According to CHGNet 0.3.0 (machine-learned potential), calcite-type scandium borate (remark: without LO-TO splitting) has a highest Γ-point phonon frequency of 1119 1/cm.
Measurements on GaAs (F-43m) find a highest zone-centre phonon of 267.5 cm⁻¹ (zone-centre TO phonon). At the DFT (PBEsol) level, GaAs in R-3m (remark: without LO-TO splitting) shows a highest Γ-point phonon frequency of 273 1/cm.
According to LAK, antifluorite Rb2Te in Fm-3m (remark: without LO-TO splitting) has a highest Γ-point phonon frequency of 87 1/cm.
At the r2SCAN meta-GGA level, Al2AsSb in P3m1, #156 (remark: without LO-TO splitting) shows a highest Γ-point phonon frequency of 367 1/cm.
According to SevenNet-l3i5 (machine-learned potential), RbCsGeF6 in P3m1, #156 (remark: without LO-TO splitting) has a highest Γ-point phonon frequency of 552 1/cm.
At the PBE+D3(BJ) level, In2NP in Pmn2_1, #31 (remark: without LO-TO splitting) shows a highest Γ-point phonon frequency of 499 1/cm.
At the SevenNet-0 (machine-learned potential) level, barium calcium tin oxide (BaCaSn2O6) in Amm2, #38 (remark: without LO-TO splitting) shows a highest Γ-point phonon frequency of 682 1/cm.
In the lab, unstrained BaAlGeH (P3m1) shows a highest zone-centre phonon of 1250 cm⁻¹ (powder, infrared and inelastic neutron scattering). At the DFT (PBEsol) level, BaAlGeH in P3m1, #156 (-2.25% axial strain in the [0001] direction) (remark: without LO-TO splitting) shows a highest Γ-point phonon frequency of 1247 1/cm.
Measurements on unstrained BAs (zinc blende, F-43m) find a highest zone-centre phonon of 698 cm⁻¹ (single crystal, 294 K, Raman spectroscopy). At the PET-OMat-S (machine-learned potential) level, zinc-blende boron arsenide (biaxially strained by -0.8% in the (001) plane) (remark: without LO-TO splitting) shows a highest Γ-point phonon frequency of 695 1/cm.
At the r2SCAN meta-GGA level, a 2D sheet of manganese bismuth selenide (MnBi2Se4) (remark: without LO-TO splitting) shows a highest Γ-point phonon frequency of 192 1/cm.
According to DFT (PBEsol), HfGeO4 in Cmmm (-1.6% biaxial strain in the (010) plane) (remark: without LO-TO splitting) has a highest Γ-point phonon frequency of 839 1/cm.
At the MACE-MPA-0 (machine-learned potential) level, intermetallic MnFePb4 in I422, #97 (remark: without LO-TO splitting) shows a highest Γ-point phonon frequency of 128 1/cm.
In the lab, SiC (3C (zinc blende), F-43m) at ambient pressure shows a highest zone-centre phonon of 797.5 cm⁻¹ (292 K, FTIR reflectance). At the DFT (PBE) level, 4H-SiC in P63mc (at 15 GPa) (remark: without LO-TO splitting) shows a highest Γ-point phonon frequency of 956 1/cm.
At the PET-OMAD-S (machine-learned potential) level, tin germanide (SnGe11) in P3m1, #156 (remark: without LO-TO splitting) shows a highest Γ-point phonon frequency of 275 1/cm.
As measured, unstrained GaP (zinc blende, F-43m) has a highest zone-centre phonon of 367 cm⁻¹ (Raman spectroscopy). At the PBE+D3(BJ) level, GaP in F-43m (on the lattice of InP) (remark: without LO-TO splitting) shows a highest Γ-point phonon frequency of 278 1/cm.
According to MACE-MPA-0 (machine-learned potential), titanium indium oxide (TiInO3) in R3c, #161 (remark: without LO-TO splitting) has a highest Γ-point phonon frequency of 579 1/cm.
At the DFT (PBEsol) level, SrPbTi2O6 in P4/mmm (remark: without LO-TO splitting) shows a highest Γ-point phonon frequency of 723 1/cm.
Measurements on MgTe (phase not stated) find a zone-centre TO phonon of 235 cm⁻¹ (300 K, Raman spectroscopy). At the r2SCAN meta-GGA level, MgTe in Fm-3m (remark: without LO-TO splitting) shows a highest Γ-point phonon frequency of 144 1/cm.
According to DFT (PBEsol), intermetallic WMo3 in Cmmm, #65 (-3% axial strain in the [010] direction) (remark: without LO-TO splitting) has a highest Γ-point phonon frequency of 267 1/cm.
According to PET-OMat-S (machine-learned potential), BaFe2HfO6 in P4/mmm (remark: without LO-TO splitting) has a highest Γ-point phonon frequency of 796 1/cm.
According to DFT (PBEsol), HgCdSTe in P3m1, #156 (remark: without LO-TO splitting) has a highest Γ-point phonon frequency of 240 1/cm.
At the DFT (PBE) level, HgCuSTe in P-4m2, #115 (remark: without LO-TO splitting) shows a highest Γ-point phonon frequency of 265 1/cm.
According to MACE-MPA-0+D3(BJ) (machine-learned potential), molybdenum tungsten sulfide (Mo3WS8) in Imm2, #44 (remark: without LO-TO splitting) has a highest Γ-point phonon frequency of 485 1/cm.
According to DFT (PBEsol), rock-salt lanthanum arsenide (+1% axial strain in the [111] direction) (remark: without LO-TO splitting) has a highest Γ-point phonon frequency of 132 1/cm.
According to SevenNet-l3i5 (machine-learned potential), Sb2Ga2P3Cl3 in Pmm2, #25 (remark: without LO-TO splitting) has a highest Γ-point phonon frequency of 333 1/cm.
According to Stillinger-Weber (force field), Cd5S4Se in Cm, #8 (remark: without LO-TO splitting) has a highest Γ-point phonon frequency of 378 1/cm.
Measurements on unstrained InSe (gamma (layered), R3m) find a highest zone-centre phonon of 227 cm⁻¹ (Raman). At the PBE+D3(BJ) level, γ-indium monoselenide (uniaxial [0001] strain of -3%, laterally clamped) (remark: without LO-TO splitting) shows a highest Γ-point phonon frequency of 225 1/cm.
At the MACE-MPA-0 (machine-learned potential) level, cadmium zinc oxide (CdZn3O4) in Cm, #8 (remark: without LO-TO splitting) shows a highest Γ-point phonon frequency of 507 1/cm.
At the DFT (PBE) level, PbGeC2 in P-4m2, #115 (remark: without LO-TO splitting) shows a highest Γ-point phonon frequency of 615 1/cm.
In the lab, unstrained Se (trigonal selenium, P3121) shows a highest zone-centre phonon of 237 cm⁻¹ (single crystal, A1, Raman). According to revPBE+D3, trigonal selenium (uniaxial [11-20] strain of -2.25%, laterally clamped) (remark: without LO-TO splitting) has a highest Γ-point phonon frequency of 212 1/cm.
According to PET-MAD-S 1.6 (machine-learned potential), W3MoS12 in P4mm (remark: without LO-TO splitting) has a highest Γ-point phonon frequency of 535 1/cm.
According to DFT (PBE), BaCa2Sb2 in P-3m1 (remark: without LO-TO splitting) has a highest Γ-point phonon frequency of 178 1/cm.